DFT results

[GW (G0W0@PBE)] trigonal BeCdZnS3 (P3m1): calculated E_gap = 2.81 eV
[PBE+D3(BJ)] trigonal WSSe (P-3m1), +1.5% shear strain between [1-100] and [11-20]: calculated E_gap = 0.72 eV; vs expt.: WSSe (P3m1): optical gap 1.84 eV (film, 1 layer, photoluminescence band centre)
[GW (G0W0@PBEsol)] W2Se3Te (P3m1): calculated E_gap = 1.20 eV
[rSCAN] orthorhombic ZrSnO4 (Pnc2): calculated E_gap = 3.79 eV
[PBE0@PBE] monoclinic InGaSSe (Pm), +1.5% uniaxial strain along [100]: calculated E_gap = 1.98 eV
[PBEsol0] trigonal SiC2 (P-3m1), +0.5% biaxial strain in the (0001) plane: calculated E_gap = 1.64 eV
[HSE06@PBE] double perovskite LiSr2ReO6 (Fm-3m): calculated E_gap = 3.40 eV
[PBE0@PBE] monoclinic Ge4SSe2Te (Pm), +2% uniaxial strain along [100]: calculated E_gap = 1.76 eV
[LDA (VWN)] tetragonal Ti2CS2 (I4/mmm), +1% biaxial strain in the (001) plane: calculated E_gap = 0.00 eV
[SCAN] hexagonal Ga2NP (P-6m2): calculated E_gap = 0.00 eV
[rev-vdW-DF2] Cu2AlBC2 (P-6m2) (remark: doubtful: the gap is so narrow that the bands may be crossed or inverted): calculated E_gap = 0.03 eV
[HSE06@PBE] tetragonal CaSe2 (I4/mmm), +2% uniaxial strain along [001]: calculated E_gap = 0.87 eV